DFT results

Crystal & Symmetry & System & Method & Calculated energy gap [eV] & measured \\
\hline
rutile ZnF$_2$ & P4$_2$/mnm, #136 & +2% biaxial strain in the (001) plane & LDA+U & 4.1 & unstrained ZnF2 (P42/mnm): band gap 7.0 eV \\
LiMgPdSb & F$\bar{4}$3m, #216 & - & PBEsol & 0.0 & - \\
In$_2$AlN$_3$ & P$\bar{3}$m1, #164 & -2.4% uniaxial strain along [0001] & WC & 1.2 & - \\
CuAu-ordered GaAlN$_2$ & - & - & HSE06@PBE & 4.2 & - \\
AgBiS$_2$ & R$\bar{3}$m, #166 & - & HSEsol & 1.0 & AgBiS2 (phase not stated): band gap 0.9 eV (reflectivity) \\
AlAs & - & - & WC & 1.3 & band gap 2.16 eV (298 K) \\
Y$_2$ZnCu & Fm$\bar{3}$m, #225 & - & LDA (VWN) & 0.0 & - \\
zincblende CdS & - & - & GW (G0W0@PBEsol) & 1.9 & band gap 2.4 eV (zincblende, 300 K, direct) \\
w-BN & P63mc & +1.6% biaxial strain in the (11-20) plane & GFN1-xTB (tight binding) & 9.0 & unstrained BN (phase not stated): band gap 6.4 eV (300 K, indirect) \\
2H-SnS$_2$ & - & at 1.5 GPa & LDA & 0.8 & SnS2 (P-3m1) at ambient pressure: band gap 2.34 eV (indirect absorption edge at 5-300 K) \\
PtS & P4$_2$/mmc, #131 & +1% uniaxial strain along [001] & HSE06 & 1.6 & unstrained PtS (tetragonal, B17, P42/mmc): optical gap 0.8 eV (polycrystal) \\
rocksalt BaTe & Fm$\bar{3}$m, #225 & at 1 GPa & PBE & 1.5 & - \\
C & Fd-3m & - & GW (G0W0@PBE) & 5.5 & band gap 5.45 eV (diamond, undoped) \\
rocksalt NaF & - & - & PBE & 6.1 & band gap 11.5 eV \\
niningerite (MgS) & - & +2% uniaxial strain along [001] & revPBE+D3(BJ) & 2.9 & - \\
AgLi & I41/amd & - & WC & 0.0 & - \\
RuCoSi & F$\bar{4}$3m, #216 & - & r2SCAN & 0.0 & - \\
GaAs & - & - & WC & 0.4 & band gap 1.4 eV (cubic, 298 K) \\
AlBNAs & R3m & at 2 GPa & mBJ & 1.1 & - \\
Tl & P6$_3$/mmc, #194 & at 0.5 GPa & r²SCAN+D4 & 0.0 & Tl (P63/mmc) at ambient pressure: band gap 0 eV (a metal, no gap) \\
wolframite InTaO$_4$ & P2/c, #13 & - & AM05 & 3.5 & - \\
FeAs2 & Pnnm & +1.5% uniaxial strain along [100] & GW (G0W0@PBEsol) & 0.4 & unstrained FeAs2 (marcasite, Pnnm): band gap 0.2 eV \\
CdTe & - & +1.5% biaxial strain in the (001) plane & GW (G0W0@PBE) & 1.3 & unstrained CdTe (sphalerite, F-43m): band gap 1.5 eV (at Γ) \\
ThCr2Si2-type BaRh$_2$As$_2$ & - & - & AM05+SOC & 0.0 & - \\
B$_2$NAs & P$\bar{4}$m2, #115 & - & HSE06 & 0.8 & - \\
InAl$_2$Sb$_3$ & P3m1, #156 & - & GW (G0W0@PBE) & 1.2 & - \\
HgF$_2$ & Fm$\bar{3}$m, #225 & -2.4% uniaxial strain along [111], other dimensions held & PBEsol & 0.9 & - \\
NbMoSiC & P$\bar{6}$m2, #187 & - & r2SCAN & 0.0 & - \\
IrSi & Pnma, #62 & on the lattice of NiSi & PBE & 0.0 & - \\
MgBe$_2$N$_2$ & P$\bar{3}$m1, #164 & +0.5% uniaxial strain along [0001] & PBE0 & 6.1 & - \\
ferroelectric LiTaO$_3$ & R3c, #161 & - & HSE06@PBE & 5.7 & band gap 4.7 eV \\
hexagonal La$_2$O$_3$ & P$\bar{3}$m1, #164 & at 10 GPa & GW (G0W0@PBE) & 5.2 & La2O3 (P-3m1) at ambient pressure: band gap 6.0 eV (approximate) \\